Calculated properties

PBE predicts that 8H-zinc sulfide (space group P6_3mc) (+0.75% uniaxial deformation along [0001]) has a mean lateral strain ε_lat of -0.172 %.
PET-OMAD-S (machine-learned potential) gives Ge2Bi2Te5 (space group Cm) (+1% biaxial strain in the (010) plane) a strain energy E_s of 1.406 meV/atom and a mean in-plane stress (negative in compression) of 0.705 GPa.
PBE predicts that tetragonal La2ScTiO6 (space group P4/mmm) has a density of 5.971 g/cm^3, an average nearest-neighbour interatomic distance of 2.156 angstrom, an a-axis length of 4.022 angstrom, a cell length c of 8.021 angstrom and an avg. NN distance at the Ti site (6 neighbors) of 1.990 angstrom.
PBEsol predicts that orthorhombic PtCdIn8 (space group C222) has a density of 8.287 g/cm^3, an average nearest-neighbour interatomic distance of 2.776 angstrom, an a-axis length of 6.718 angstrom, a unit cell dimension b of 11.36 angstrom, a cell length c of 6.440 angstrom and an avg. NN distance at the Pt site (8 neighbors) of 2.761 angstrom.
rSCAN gives orthorhombic LiBiTi2O6 (space group Pmm2) (-1.2% uniaxial deformation along [100]) a calculated minimum direct energy gap of 3.461 eV.
PBEsol predicts that cubic ordered LiMg0.5Cd0.5 (space group Fm-3m) (remark: without LO-TO splitting) has a highest Γ-point phonon frequency of 381 cm⁻¹.
PBE predicts that trigonal HfTa4NbC6 (space group P3m1) (+1.2% uniaxial deformation along [11-20]) has a calculated VBM–CBM gap of 0.00 eV.
r²SCAN predicts that trigonal GaB2PAs2 (space group P3m1) has a ΔH_f of -0.14 eV per atom.
PBEsol predicts that Sc2SnO5 (space group Cmcm) has a ΔH_f of -2.92 eV per atom.
GFN1-xTB (tight binding) gives a nanosheet of ordered W0.5Mo0.5S2 (uniaxially strained by +3.2% along a shortest lattice vector) a lowest optical-branch frequency at the BZ center (negative for an imaginary mode) of 111.1 cm⁻¹.
RPBE+D3 predicts that zinc-blende GaAs (space group F-43m) has a calculated minimum direct energy gap of 0.361 eV. As measured, it has a band gap of 1.43 eV (sphalerite, at Γ).
PBEsol gives monoclinic YScSi2O7 (space group C2) ((100)-plane biaxial strain: +0.8%) a cell volume per atom of 12.3 A^3/atom.
SevenNet-l3i5 (machine-learned potential) gives orthorhombic TiNb3Ru4 (space group Cmmm) a lowest optical-branch frequency at the BZ center (negative for an imaginary mode) of -44.77 cm⁻¹.
PBE predicts that alpha-lithium aluminate (+2% (0001) biaxial strain, out-of-plane dimension fixed) has a strain energy E_s of 8.941 meV/atom and a mean in-plane stress (negative in compression) of 8.812 GPa.
MACE-MPA-0 (machine-learned potential) gives orthorhombic ordered Mg0.6Cd0.4O (space group Immm) a Voigt–Reuss–Hill shear modulus of 68.06 GPa and a Young's modulus (Voigt–Reuss–Hill average) of 174.9 GPa.
PBEsol gives tetragonal ZrMoO5 (space group I4mm) (P = 4 GPa) an a-axis length of 5.239 angstrom, a cell length c of 9.458 angstrom, a density of 3.418 g/cm^3, an average nearest-neighbour interatomic distance of 1.837 angstrom, a shortest bond length from O to its first coordination sphere of 1.777 angstrom and a first-shell O bond distance (max.) of 1.999 angstrom.
PBEsol predicts that B4P2AsSb (space group Cm) has a polycrystalline P-wave velocity of 8.158 km s⁻¹, an aggregate shear-wave velocity V_S of 5.206 km s⁻¹ and a θ_D from elastic constants of 715.1 K.
r²SCAN predicts that tetragonal ordered Ga0.5Al0.5P (space group P-4m2) has a cell volume per atom of 20.4 A^3/atom.
rigid-ion Morse (force field) predicts that BaSrZr2O6 (space group Amm2) (started as Amm2) (remark: doubtful) has a Voigt–Reuss–Hill shear modulus of 101.7 GPa, a Young's modulus (Voigt–Reuss–Hill average) of 256.8 GPa, a Voigt-Reuss-Hill Poisson ratio ν_VRH of 0.263, a polycrystalline P-wave velocity of 7.427 km s⁻¹, an aggregate shear-wave velocity V_S of 4.210 km s⁻¹ and a θ_D from elastic constants of 570.6 K.
PBE gives orthorhombic ordered Al0.75In0.25P (space group Amm2) (Ima2-ordered) a cell volume per atom of 22.1 A^3/atom.
PBEsol predicts that double perovskite cesium silver indium bromide has a cell volume per atom of 32.5 A^3/atom.
PBE predicts that LiInOTe (space group Pmm2) (+1.6% biaxial strain in the (001) plane, other dimensions held) has a DOS near E_F (about ±0.2 eV) of 0.233 states/eV per atom and an average electron speed at the Fermi level of 4.359 10⁵ m/s.
PET-OMAD-S (machine-learned potential) predicts that δ′-niobium nitride (space group P6_3/mmc) has a single-crystal elastic constant C44 of 205.7 GPa, a Voigt-Reuss-Hill Poisson ratio ν_VRH of 0.239, a polycrystalline P-wave velocity of 8.200 km s⁻¹, an aggregate shear-wave velocity V_S of 4.803 km s⁻¹ and a θ_D from elastic constants of 720.0 K. Experimentally, NbN (hexagonal epsilon-NbN, P63/mmc) has a Poisson's ratio of 0.272 (ceramic, 300 K, ultrasonic interferometry), a longitudinal speed of sound of 8.77 km/s (ceramic, 300 K, ultrasonic interferometry) and a transverse speed of sound of 4.91 km/s (ceramic, 300 K, ultrasonic interferometry). Experimentally, NbN (phase not stated) has a Debye temperature of 309 K.
PBE gives Pb2ZrTiO6 (space group I4/m) a calculated minimum direct energy gap of 2.137 eV.
AM05 gives cubic Co3Au (space group Pm-3m) a DOS near E_F (about ±0.2 eV) of 1.138 states/eV per atom, an average electron speed at the Fermi level of 3.255 10⁵ m/s, a spin polarization around the Fermi energy of -76.44 %, a Voigt–Reuss–Hill shear modulus of 94.11 GPa, a Young's modulus (Voigt–Reuss–Hill average) of 243.9 GPa and a single-crystal elastic constant C11 of 271.3 GPa.
MACE-MPA-0+D3(BJ) (machine-learned potential) predicts that hexagonal tungsten disulfide (space group P6_3/mmc) ((0001)-plane biaxial strain: +2.4%) has a cell volume per atom of 18.6 A^3/atom. In experiments on unstrained WS2 (P63/mmc), the volume is 17.68 Å³/atom (diffraction).
LDA gives cubic lead titanate (P = 4 GPa) a harmonic mean of the directional hole effective masses of 0.413 m_0.
revPBE predicts that trigonal Ni2NBr (space group P3m1) (P = 5 GPa) has a cell volume per atom of 14.3 A^3/atom.
RPBE gives antifluorite lithium telluride (P = 1 GPa) an electron band mass of 0.36 m_0.
B3PW91 gives hexagonal WSTe (space group P-6m2) ((0001)-plane biaxial strain: -2.4%) a calculated VBM–CBM gap of 0.78 eV.
LDA gives monoclinic Ga2Sb2Se3Te3 (space group Cm) a cell volume per atom of 26.7 A^3/atom.
PET-OMat-S (machine-learned potential) gives hexagonal InAlSe3 (space group P6_3/mmc) (remark: without LO-TO splitting) a highest Γ-point phonon frequency of 341 cm⁻¹.